DFT results

CaEu4N3 (R3m, No. 160) by r²SCAN+U → E(trivalent) − E(divalent) 0.12 eV per ion, volume contraction on going from the divalent to the trivalent state 12.2 %
Ba4CoNbO8 (Cmmm) by r²SCAN+U → E_form -2.84 eV/atom
Gd2BeB7 (Pmc21, No. 26) by PBE → net spin moment 0.00 Bohr magnetons per atom
Cs2KRhBr6 (P21/c, No. 14) by PBE → net spin moment 0.00 Bohr magnetons per atom
BaAlSiH (P3m1, No. 156) by HSE06 → calculated bandgap 1.19 eV
BaSrAl8Te14 (P1, No. 1) by r²SCAN → ε_∞ (r2SCAN) 6.73
Mg2SnP2Te (P3, No. 143) by r²SCANh → net spin moment 0.00 Bohr magnetons per atom
rock-salt cobaltous oxide by r²SCAN → mean atomic volume 9.5 Å³ per atom; vs expt.: volume 9.65 Å³/atom (diffraction)